With PBEsol, we obtain for Sr4YSc7O16 (Pm) (at 2 GPa) a lowest optical phonon at the zone centre (negative if imaginary) of 90.35 cm⁻¹, a mean electronic relative permittivity of 4.551 and a long-wavelength refractive index (mean over directions) of 2.133.
Calculations on CaIn2Te4 (I4/m) with r2SCAN yield a volume of 37.9 Å³/atom.
With MACE-MPA-0 (machine-learned potential), we obtain for Hf3ZrTi2N6 (P-6m2) a shear modulus (Hill average) of 148.9 GPa, a Young's modulus (Hill average) of 373.9 GPa, an elastic constant C11 of 477.0 GPa, an elastic constant C12 of 147.2 GPa, an elastic constant C13 of 127.3 GPa and an elastic constant C33 of 535.8 GPa.
With Tersoff (force field), we obtain for Si5Ge3 (Cm) a highest zone-centre vibration of the computed cell of 506.3 cm⁻¹ and an energy of mixing from Si and Ge in the P63/mmc structure of 8.144 meV/atom.
Calculations on Rb3YCl6 (R-3) with PBEsol yield a volume of 34.6 Å³/atom.
Calculations on CsYHgF6 (P312) (+2% uniaxial strain along [0001]) with r2SCAN (remark: doubtful: two programs disagree under PBEsol) yield a lattice constant c of 6.304 Å.
Calculations on Ti3HfIn2 (P4/mmm) with r2SCAN (remark: doubtful) yield a Drude plasma energy (along c) of 2.403 eV and a resistivity times mean free path, ρλ (along c) of 34.49 10⁻¹⁶ Ω m².
Calculations on BiSbTe2Br2 (Pm) (on the lattice of BiSbTe2I2) with optB88-vdW yield a lowest optical phonon at the zone centre (negative if imaginary) of 42.48 cm⁻¹.
With SG4, we obtain for HgZn3S2Te2 (P3m1) a volume of 24.8 Å³/atom.
With HSE06, we obtain for FrBa2F5 (I4/mmm) a computed smallest direct gap of 7.366 eV.
Calculations on RbZnLuBr6 (P312) with HSE06 yield a computed smallest direct gap of 4.632 eV, a hole mass (harmonic mean over directions) of 1.777 m_e, a shear modulus (Hill average) of 5.63 GPa, a Young's modulus (Hill average) of 14.85 GPa, an elastic constant C11 of 30.50 GPa and an elastic constant C12 of 14.44 GPa.
Calculations on GaAl2N2P (P21) with DD-r2SCANH yield a computed band gap of 4.01 eV.
With r2SCAN, we obtain for Sc2IrCu (Fm-3m) (+1.6% biaxial strain in the (110) plane) (remark: without LO-TO splitting) a highest zone-center phonon frequency of 270 cm-1.
Calculations on NbIrSi (F-43m) with PET-MAD-S 1.6 (machine-learned potential) yield a shear modulus (Hill average) of 82.72 GPa, a Young's modulus (Hill average) of 216.9 GPa, an elastic constant C11 of 277.7 GPa, an elastic constant C12 of 148.3 GPa, an elastic constant C44 of 97.50 GPa and a Poisson's ratio (Hill average) of 0.311.
Calculations on Ga3AlP2Sb2 (P3m1) with optPBE-vdW yield a volume of 25.7 Å³/atom.
With LDA, we obtain for rock-salt TaC (Fm-3m) (+1.5% uniaxial strain along [111]) (remark: without LO-TO splitting) a highest zone-center phonon frequency of 566 cm-1.
With LDA, we obtain for Zn2TeS (P1) (remark: doubtful: it includes the strain energy of another functional's geometry) an energy of mixing from ZnTe and ZnS in the R-3m structure of 18.18 meV/atom.
With GW (G0W0@PBEsol), we obtain for SrPdH4 (Immm) (+3% shear strain between [001] and [100]) a computed smallest direct gap of 3.084 eV.
Calculations on BaSrB2Se5 (P1) (on the lattice of BaSrB2S5) with RS-DDH yield a computed band gap of 2.92 eV.
Calculations on LiVTe2 (P63/mmc) (-1% biaxial strain in the (0001) plane) with HSE06 (remark: without LO-TO splitting) yield a highest zone-center phonon frequency of 351 cm-1.
With r2SCAN, we obtain for K2CdSiSe4 (I-42m) (on the lattice of Ag2CdSiSe4) a lowest optical phonon at the zone centre (negative if imaginary) of -69.13 cm⁻¹.
Calculations on Cu2In4SbPTe4 (C222) with LDA yield a volume of 29.2 Å³/atom.
Calculations on RhSn2 (I4/mcm) (-1% biaxial strain in the (001) plane) with AM05 yield a volume of 19.1 Å³/atom. Experimentally, unstrained RhSn2 (I4/mcm) has a volume of 19.25 Å³/atom (diffraction).
With rev-vdW-DF2, we obtain for LaCuTe (P-6m2) a lowest optical phonon at the zone centre (negative if imaginary) of -98.42 cm⁻¹.